{"formula": "GaBP2 (11-20) surface", "sg": "R3m, rhombohedral", "case": "3.5 Å slab", "xc": "DFT (LDA)", "calculated bandgap [eV]": 1.48}
{"formula": "Mg3Cd5Hg2S2Se8", "sg": "Pm, monoclinic", "xc": "DFT (LDA)", "calculated bandgap [eV]": 0.23}
{"formula": "Pb2SnSe3", "sg": "P-3m1", "xc": "DFT-HSE06", "calculated bandgap [eV]": 0.28, "measured": "Pb2SnSe3 (alloy, Fm-3m): band gap = 0.1 eV (film, doped, 2 K, infrared Landau-level magneto-spectroscopy)"}
{"formula": "CsInTe3", "sg": "P21/c, monoclinic", "xc": "DFT-PBE", "calculated bandgap [eV]": 1.08}
{"formula": "SnGe2Si21", "sg": "Cmm2, orthorhombic", "xc": "HSE06@PBE", "calculated bandgap [eV]": 0.70}
{"formula": "Li2CN2", "sg": "I4/mmm, tetragonal", "xc": "MS2", "calculated bandgap [eV]": 3.81}
{"formula": "BaPbHfZrO6", "sg": "Pmmm, orthorhombic", "xc": "HSE03", "calculated bandgap [eV]": 4.38}
{"formula": "Ga3Al2As5 (11-20) surface", "sg": "R3m, rhombohedral", "case": "4.0 Å slab", "xc": "DFT-PBEsol", "calculated bandgap [eV]": 1.63, "measured": "Al0.40Ga0.60As (alloy, F-43m): band gap = 1.92 eV (film, 296 K, band-edge photoluminescence peak energy, composition by AES)"}
{"formula": "Ge2SeTe", "sg": "Pmc21", "case": "sheet, 3 layers", "xc": "HSE06@PBE", "remark": "doubtful: the cells may differ in a second way, such as a distortion that only some of them made, so their differences needn't come from the stated change", "calculated bandgap [eV]": 0.59}
{"formula": "Cs2PdI6 (1 0 0) surface", "sg": "I4/mmm, tetragonal", "case": "13.8 Å slab", "xc": "HSE06@PBE", "calculated bandgap [eV]": 1.47}
{"formula": "NaAg2Al3O6", "sg": "C2/m, monoclinic", "xc": "PBE0", "calculated bandgap [eV]": 3.70}
{"formula": "ZrGeTe", "sg": "P4/nmm, tetragonal", "xc": "DFT-HSE06", "calculated bandgap [eV]": 0.00, "measured": "band gap = 0 eV (tetragonal ZrSiS-type (PbFCl-type), metallic, no gap)"}
{"formula": "BeMgO2", "sg": "P3m1", "xc": "HSE06@PBE", "calculated bandgap [eV]": 6.13}
{"formula": "PbSn3O8", "sg": "Cmmm, orthorhombic", "xc": "TPSS", "calculated bandgap [eV]": 0.32}
{"formula": "Sn2STe", "sg": "Cm", "xc": "HSE06@PBE", "remark": "doubtful: the step to a band edge, which was taken from another method's bands, may not hold here", "calculated bandgap [eV]": 0.00}
{"formula": "α-MoB2 (11-20) surface", "case": "13.6 Å slab", "xc": "DFT-r2SCAN", "calculated bandgap [eV]": 0.00, "measured": "bulk MoB2 (hexagonal, P6/mmm): band gap = 0 eV (metallic, no gap)"}
{"formula": "In6Al", "sg": "C2/m", "case": "(100) surface, 11.7 Å film", "xc": "PW91", "calculated bandgap [eV]": 0.00}
{"formula": "Sn2GeSi", "sg": "R3m", "case": "(11-20) surface, 8.5 Å film, hydrogen-capped", "xc": "AM05", "calculated bandgap [eV]": 0.82}
{"formula": "MgZnO2", "sg": "P3m1", "xc": "HSE06@PBE", "calculated bandgap [eV]": 3.46, "measured": "Mg0.5Zn0.5O (alloy): band gap = 4.5 eV (film, metastable solid solution)"}
{"formula": "ZrPtSn (1 1 0) surface", "sg": "F-43m, cubic", "case": "13.6 Å slab", "xc": "DFT-r2SCAN", "calculated bandgap [eV]": 0.00}
{"formula": "AuHg3S2", "sg": "Pmma, orthorhombic", "xc": "DFT (LDA)", "calculated bandgap [eV]": 0.00}
{"formula": "InGaPSb (11-20) surface", "sg": "P3m1, trigonal", "case": "6.3 Å slab", "xc": "DFT-r2SCAN", "calculated bandgap [eV]": 0.43}
{"formula": "WMoSe4", "sg": "Pmma", "case": "sheet, 4 layers", "xc": "PBE+D3(BJ)", "calculated bandgap [eV]": 0.90, "measured": "Mo0.5W0.5Se2 (monolayer, P63/mmc): optical gap = 1.63 eV (monolayer, 12 K, photoluminescence)"}
{"formula": "AuPS4", "sg": "I-4", "case": "(100) surface, 16.4 Å film", "xc": "HSEsol", "calculated bandgap [eV]": 0.86}